Calculated properties

Crystal  Symmetry  System  Method  Remark  Result  experiment
MoN₂Zr  P4/mmm  -  LDA  -  D(E) averaged from about 0.2 eV below to about 0.2 eV above E_F 0.615 states/eV per atom; mean Fermi velocity ⟨v_F⟩ 5.373 10⁵ m/s  -
TiSi (titanium monosilicide)  Cmmm  biaxially strained by +2% in the (001) plane, cell otherwise fixed  LDA  -  D(E) averaged from about 0.2 eV below to about 0.2 eV above E_F 0.555 states/eV per atom; elastic strain energy 10.71 meV per atom; mean in-plane normal stress in the tension-positive convention 5.840 GPa  -
BrCrLiP  P3m1  biaxially strained by +4.5% in the (0001) plane, cell otherwise fixed  GGA-PBEsol  -  nearest-neighbor distance averaged over all atoms 2.564 Å; shortest Li–neighbor distance in the first coordination shell 2.674 Å; maximum first-shell bond length around lithium 2.881 Å  -
tetragonal strontium zirconium trioxide  I4/mcm  uniaxial strain ∥ [110]: -1%  PBE0@PBE  -  calculated E_g^dir 6.291 eV  -
GeSi2C2  R3m  +0.8% biaxial strain in the (0001) plane  GGA-PBEsol  -  average volume per atom 12.5 Å^3/atom  -
GeC (germanium carbide)  P3m1  biaxially strained by -4.5% in the (0001) plane, cell otherwise fixed  GGA-PBEsol  without LO-TO splitting  highest-frequency Γ mode without LO–TO splitting 833 cm⁻¹  -
MoO₁₂W₃  P4/mmm  -  PET-OMat-S (machine-learned potential)  -  C44 67.82 GPa  -
HfO₈Zr₃  P4̄2m  -  GGA-PBEsol  -  average volume per atom 11.0 Å^3/atom  -
Ag₂Cu₇NiPd₂  Pmm2  -  r2SCAN+rVV10  -  calculated band gap E_g 0.00 eV  -
cubic tungstia  -  (110)-plane biaxial strain: -0.75%  GGA-PBE  -  calculated band gap E_g 0.65 eV  unstrained WO3 (monoclinic, P21/c): band gap 2.8 eV
ScTaO₄ (scandium orthotantalate)  Cmc2₁  -  r2SCANh  -  calculated E_g^dir 4.769 eV  -
As₃Ga₇PSb₃  P1  -  PET-OMat-S+D3(BJ) (machine-learned potential)  -  average volume per atom 24.8 Å^3/atom  -
zinc blende ZnTe  -  (110)-plane biaxial strain: +0.5%  bond-order (force field)  -  elastic strain energy 0.395 meV per atom; mean in-plane normal stress in the tension-positive convention 0.459 GPa  -
GeSi₅  P3m1  (0001)-plane biaxial strain: +1.5%  GGA-PBEsol  -  calculated band gap E_g 0.36 eV  -
Al₂GaIn₃Se₆  -  2D form, uniaxial strain ε_xx = +2.25%, x ∥ shortest lattice vector  CHGNet 0.3.0 (machine-learned potential)  -  elastic strain energy 0.970 meV per atom; σ_2D (uniaxial, tensile positive) 0.459 N/m  -
indium monoantimonide-I  -  -  LDA  -  average volume per atom 33.7 Å^3/atom  volume 33.85 Å³/atom (diffraction)
Fe₃Sn  P6₃/mmc  (0001)-layered antiferromagnetic order  WC  -  D(E) averaged from about 0.2 eV below to about 0.2 eV above E_F 1.010 states/eV per atom; maximum local spin moment 1.913 μ_B  Fe3Sn (P63/mmc): ordered moment 2.2 μB (for Fe, saturation magnetisation)
SnWN2Se2  P4mm  -  PBE+D3(BJ)  -  E_f 0.15 eV per atom  -
AlAs₆Ga₅  P3m1  -  HSE06@PBE  -  calculated band gap E_g 0.96 eV  -
cubic SrTiO3  Pm-3m  +2% biaxial strain in the (001) plane  rigid-ion Morse (force field)  -  elastic strain energy 7.254 meV per atom; mean in-plane normal stress in the tension-positive convention 4.663 GPa  -
Cr₅N₆Ta  Cm  FM ordering  GGA-PBE  -  D(E) averaged from about 0.4 eV below to about 0.4 eV above E_F 0.638 states/eV per atom; electron spin polarization in an energy window around E_F 4.56 %; maximum local spin moment 0.591 μ_B  -
SiSn  P6̄m2  -  PET-OMAD-S (machine-learned potential)  -  E_f 0.13 eV per atom  -
InI  Cmcm  +1.6% uniaxial strain along [010], other dimensions held  PET-OMat-S+D3(BJ) (machine-learned potential)  -  elastic strain energy 0.966 meV per atom; uniaxial stress (+ tensile, − compressive) 0.515 GPa  -
C₂GePb  P4̄m2  uniaxial strain ∥ [110]: +2%  GW (G0W0@LDA)  -  calculated E_g^dir 0.746 eV  -
CHf₃N₃Ti  I4mm  -  GGA-PBE  -  ρ_calc 11.45 g/cm³; nearest-neighbor distance averaged over all atoms 2.224 Å; a-axis length 4.522 Å; c-axis length 9.039 Å; average nearest-neighbor distance at the 6-coordinate Ti site 2.257 Å  -
P₂TaV  C2  (001)-plane biaxial strain: +0.5%  r²SCAN  -  a-axis length 4.629 Å; lattice parameter b 11.12 Å; c-axis length 7.225 Å; ρ_calc 8.289 g/cm³; nearest-neighbor distance averaged over all atoms 2.427 Å; shortest Ta–neighbor distance in the first coordination shell 2.479 Å  -
Pb₂SeTe  R3̄m  -  GGA-PBEsol  -  average volume per atom 30.8 Å^3/atom  -
Cu₆S₅Se  P3m1  -  PET-MAD-S 1.6 (machine-learned potential)  -  average volume per atom 17.3 Å^3/atom  -
mu-phase Fe₆Ta₇  -  (0001)-plane biaxial strain: +1.6%  GGA-PBEsol  -  average volume per atom 14.3 Å^3/atom  -
AlGa₅N₆  P3m1  -  PET-OMAD-S (machine-learned potential)  -  average volume per atom 11.2 Å^3/atom  -
Pt₃Si₄Ti  Pm  -  GGA-PBEsol  -  D(E) averaged from about 0.2 eV below to about 0.2 eV above E_F 0.569 states/eV per atom  -
NbCoB2  Pnma  -  GGA-PBE  -  E_f -0.61 eV per atom  -